Computed values

## (100) anti-Ruddlesden–Popper Ca4As2O surface in I4/mmm, 4.5 Å film
PET-MAD-S 1.6 (machine-learned potential) results
specific surface energy: 0.81 J/m²

## HgAc4LiGe2 in R-3m, Zn-on-Hg substitution, 1 in 4
r²SCAN results
unit-cell edge length a: 5.583 Å
length of lattice vector c: 27.39 Å
doped-site bond distance d_avg, averaged over the 8 nearest neighbours: 3.287 Å
atomic volume change ΔΩ/Ω0: -0.720 %

## gallium(III) telluride in Cc
PBE results
formation energy per atom: -0.32 eV/atom
observed: Ga2Te3 (α, F-43m): formation enthalpy -239 kJ/mol, or -0.495 eV/atom

## Na4MnN2S in P4/mmm
MS2 results
DOS within ~0.4 eV of EF: 0.277 states/eV per atom

## Zn4CdSe5 in Cm
LDA results
calculated band-gap energy: 0.67 eV
observed: Cd0.2Zn0.8Se (alloy, zincblende, F-43m): band gap 2.37 eV (film, 300 K, spectroscopic ellipsometry)

## Sc3GaBAl3N8 in Pm
PBEsol results
mean atomic volume: 11.4 Å^3/atom

## Fe6ZrSi5Ge in P-6m2
PBEsol results
remark: not the ground state
DOS within ~0.4 eV of EF: 0.877 states/eV per atom
spin polarization around the Fermi energy: -43.23 %
maximum site-projected spin moment: 1.236 Bohr magnetons
ΔH_mix relative to ZrFe6Ge6 (P6/mmm) and ZrFe6Si6 (P6/mmm): 6.870 meV/atom

## Sn2SSe3 in Cm
r2SCAN+D3(BJ) results
mean atomic volume: 25.5 Å^3/atom

## orthorhombic cesium lead bromide
AM05 results
mean atomic volume: 39.2 Å^3/atom
observed: volume 39.66 Å³/atom (293 K, diffraction)

## α-NaS in P-62m, (10-10) surface, 11.0 Å film
PBE0@PBE results
calculated lowest direct bandgap: 2.879 eV

## tungsten, (110)-oriented slab, about 11 Å thick, with Ag for the outermost W
optB86b-vdW results
work function Φ: 4.80 eV

## Al2Ti5C3 in R-3m, Nb-on-Ti substitution (site 1 of 3), 1 in 20
LDA results
unit-cell edge length a: 3.031 Å
length of lattice vector c: 47.76 Å
doped-site bond distance d_avg, averaged over the 6 nearest neighbours: 2.189 Å
atomic volume change ΔΩ/Ω0: 0.502 %

## Sn2Si3Ge5 in Cm, neutral missing Si atom (site 1 of 2), 30-atom cell, from the pure elements
r²SCAN results
remark: doubtful
formation enthalpy: 2.50 eV

## Li2TaNbO6 in C2/m
PBEsol results
unit-cell edge length a: 5.040 Å
b-axis length: 9.596 Å
length of lattice vector c: 10.09 Å
density ρ: 5.348 g/cm^3
avg. NN distance rNN: 1.976 Å
conventional-cell β: 102.4 °

## TiSiN2O in Cc, Cl-on-O substitution, 25% Cl
HSE03 results
calculated width of the largest electronic gap close to EF: 2.231 eV
calculated HOMO-LUMO energy gap ΔEHL: 1.145 eV
net spin magnetization integrated over the cell: 1 Bohr magnetons
maximum site-projected spin moment: 0.626 Bohr magnetons

## SnZr3O8 in I-42m
rigid-ion Morse (force field) results
mean atomic volume: 11.1 Å^3/atom

## Ge3Si in P-4m2
PBEsol results
unit-cell edge length a: 3.963 Å
length of lattice vector c: 5.600 Å

## PtHfSi in Pnma, neutral missing Pt atom, 24-atom cell
PBEsol results
calculated HOMO-LUMO energy gap ΔEHL: 0.000 eV

## TiZrSn2O6 in R3m
PBEsol results
B0: 122 GPa

## (110) Pd2BC2 surface in I4/mmm, 6.1 Å film
PBE results
DOS within ~0.2 eV of EF: 0.476 states/eV per atom

## MoTiGeSi3 in C2
PET-OMat-S (machine-learned potential) results
remark: without LO-TO splitting
highest optical phonon frequency at Γ: 413 cm^-1

## BiSbSe3, neutral missing Se atom (next to 2 Bi and 1 Sb) in a sheet, 20-atom cell
HSE06@PBE results
conduction band minimum below the vacuum level: 4.59 eV

## Sn2GeSi in P3m1
SevenNet-l3i5 (machine-learned potential) results
remark: without LO-TO splitting
highest optical phonon frequency at Γ: 299 cm^-1

## ideal β-cristobalite germania
rigid-ion Morse (force field) results
mean atomic volume: 20.8 Å^3/atom
observed: GeO2 (P42/mnm): volume 9.20 Å³/atom (diffraction)

## W2CdZn5N8 in P1
PET-OMat-S (machine-learned potential) results
shear modulus (VRH average): 55.38 GPa
Young's modulus (Voigt–Reuss–Hill average): 145.6 GPa
highest zone-center phonon frequency of the computed cell: 853.4 cm^-1
ΔH_mix relative to Zn3WN4 (Pmn21) and Cd3WN4 (Pmn21): 12.06 meV/atom
Voigt-Reuss-Hill Poisson ratio ν_VRH: 0.315
longitudinal acoustic velocity (polycrystalline average): 5.301 km/s

## ZnCd2Te3 in I-4m2
HSE06 results
calculated band-gap energy: 1.74 eV

## MoTaSe4 in P-6m2, S-on-Se substitution (next to 3 Mo), 1 in 16
rev-vdW-DF2 results
DOS within ~0.4 eV of EF: 0.365 states/eV per atom

## MoW2O9 in Cmmm
PET-MAD-S 1.6 (machine-learned potential) results
Debye temperature from elastic constants: 594.1 K

## ZrCuCsN2 in P-4m2
PBEsol results
mean atomic volume: 19.3 Å^3/atom

## MoWTe4 in P-6m2
rev-vdW-DF2 results
shear modulus (VRH average): 32.12 GPa
Young's modulus (Voigt–Reuss–Hill average): 76.12 GPa
second-order elastic constant C11: 129.8 GPa
second-order elastic constant C12: 28.42 GPa

## (001) cadmium metastannate surface in Pnma, 5.6 Å film
PBE results
calculated band-gap energy: 0.89 eV
observed: bulk CdSnO3 (Pnma): band gap 3.0 eV (powder)

## (10-10) copper hydride surface in P6_3mc, 4.9 Å film
PBE results
conduction band minimum below the vacuum level: 4.03 eV